First-principles data

| compound | symmetry | case | theory | remark | result | experiment |
|---|---|---|---|---|---|---|
| AlAsP₂Sb₂ | P3̄m1, trigonal | - | GGA-PBEsol | - | elastic constant C33 129.3 GPa; elastic constant C44 61.29 GPa; Poisson's ratio (Hill average) 0.297; longitudinal speed of sound in a polycrystal 5.059 km/s; transverse speed of sound in a polycrystal 2.718 km/s; elastic Debye temperature 330.8 K | - |
| BaMoAsO6 | P312 | - | r²SCAN | - | volume 14.5 Å³/atom | - |
| O₁₀Pb₄Zr₃ | I4/mmm, tetragonal | - | vdW-DF-C09 | - | volume 14.8 Å³/atom | - |
| Be4Te3O | P-43m | - | r2SCAN+D4 | - | formation energy -0.68 eV/atom | - |
| As₂B₅Sb₃ | Imm2, orthorhombic | - | GGA-PBEsol | without LO-TO splitting | highest zone-center phonon frequency 663 cm-1 | - |
| BeTe₃Zn₂ | Cc, monoclinic | - | r²SCAN | - | volume 26.4 Å³/atom | - |
| BiPtTe | Pmn2₁, orthorhombic | - | vdW-DF-cx | - | volume 26.4 Å³/atom | - |
| TiV₂ | Cmmm, orthorhombic | - | GGA-PBEsol | - | density of states within about 0.2 eV of the Fermi level 1.491 states/eV per atom; shear modulus (Hill average) 47.96 GPa; Young's modulus (Hill average) 130.7 GPa; Poisson's ratio (Hill average) 0.363; longitudinal speed of sound in a polycrystal 6.162 km/s; transverse speed of sound in a polycrystal 2.860 km/s | - |
| orthorhombic KNbO₃ | - | shear strain of +1.12% between the [001] and [100] directions | PET-MAD-S 1.6 (machine-learned potential) | - | energy relative to the unstrained cell 0.187 meV/atom; shear stress 0.673 GPa | - |
| CdPbSe₂SnTe | Imm2, orthorhombic | - | LDA | - | density of states within about 0.4 eV of the Fermi level 0.137 states/eV per atom | - |
| wolframite-type InVO4 | P2/c | +3% biaxial strain in the (001) plane, other dimensions held | r²SCAN | - | static dielectric constant 36.5 | - |
| Al₅Si₃Sr₂ | P4̄m2, tetragonal | - | PET-MAD-S 1.6 (machine-learned potential) | - | shear modulus (Hill average) 29.41 GPa; Young's modulus (Hill average) 76.61 GPa; elastic constant C11 94.13 GPa; elastic constant C12 46.70 GPa; elastic constant C13 46.50 GPa; elastic constant C33 117.1 GPa | - |
| Ba₂PtSe | P4/mmm, tetragonal | - | GGA-PBEsol | doubtful | static dielectric constant 20.7 | - |
| Al₅As₆In₂Sb | R3m, rhombohedral | -0.75% (0001) biaxial strain | GGA-PBEsol | - | volume 24.8 Å³/atom | - |
| AlIn₅P₆ | P3m1, trigonal | - | r2SCAN+SOC | - | volume 24.8 Å³/atom | - |
| CuNb₂Sb₃ | P4̄m2, tetragonal | - | rSCAN | doubtful: it includes the strain energy of another functional's geometry | formation energy -0.22 eV/atom | - |
| SrPbHf2S4O2 | Imm2 | - | DD-r2SCANH | - | calculated band gap 2.45 eV | - |
| cubic N₄Si₃ | - | shear strain of +3.6% between the [001] and [110] directions | GGA-PBEsol | without LO-TO splitting | highest zone-center phonon frequency 958 cm-1 | unstrained N4Si3 (beta, P63/m): highest zone-centre phonon 1045 cm⁻¹ (ceramic, 300 K, micro-Raman) |
| Zn6S5O | Pm | - | HSE06 | - | mean distance from O to its 4 nearest neighbours 2.090 Å; mean distance from S to its 4 nearest neighbours 2.335 Å | - |
| β-BeO | - | uniaxial strain ∥ [100]: +4.5% | HSE06 | - | calculated band gap 8.94 eV | unstrained BeO (P63mc): band gap 10.6 eV |
| Mg2B3 | C2/m | - | GGA-PBEsol | - | mean distance from B to its nearest neighbour 1.568 Å | - |
| AsMoSb | C2/m, monoclinic | - | PET-MAD-S 1.6 (machine-learned potential) | without LO-TO splitting | highest zone-center phonon frequency 258 cm-1 | - |
| LuNbO₄ | P4/nbm, tetragonal | - | GGA-PBEsol | - | static dielectric constant 25.1 | LuNbO4 (C2/c): static permittivity 17.4 (ceramic, microwave frequency (GHz)) |
| CuCd2AlSe4 | I-42m | - | r²SCAN | - | lowest optical phonon at the zone centre (negative if imaginary) 51.18 cm⁻¹; mean lattice thermal conductivity at 300 K 3.533 W/(m K); lattice thermal conductivity across the c axis at 300 K 3.566 W/(m K); lattice thermal conductivity along the c axis at 300 K 3.466 W/(m K); mean lattice thermal conductivity at 300 K with a single isotope of each element 3.565 W/(m K) | - |
| NaNbO2 | R3m | - | PET-OMat-S (machine-learned potential) | - | bulk modulus 147 GPa | - |
| InSTl | Cmcm, orthorhombic | - | PET-MAD-S 1.6 (machine-learned potential) | - | bulk modulus 29 GPa | - |
| AuTiZr₂ | P4/mmm, tetragonal | +1.6% (100) biaxial strain | r2SCAN-L | - | density of states within about 0.2 eV of the Fermi level 0.921 states/eV per atom; energy relative to the unstrained cell 4.788 meV/atom; mean in-plane stress, positive in tension 2.835 GPa | - |
| O₂Se | C2/c, monoclinic | - | rVV10 | - | calculated band gap 2.34 eV | - |
| AuCrS₂ | R3̄m, rhombohedral | - | HSE06 | - | calculated band gap 1.90 eV | - |
| ordered GeSe₀.₅S₀.₅ | Cm, monoclinic | - | r2SCAN+rVV10 | doubtful: the gap is so narrow that the bands may be inverted | mean electron effective mass 0.30 m_e | - |
| Sr2BiInS5 | Cmc21 | - | PET-OMat-S+D3(BJ) (machine-learned potential) | - | bulk modulus 47 GPa | - |
| β-GaN | - | uniaxial strain ∥ [111]: +1.5% | HSE06 | - | calculated band gap 2.88 eV | unstrained GaN (zincblende, F-43m): band gap 3.3 eV (0 K) |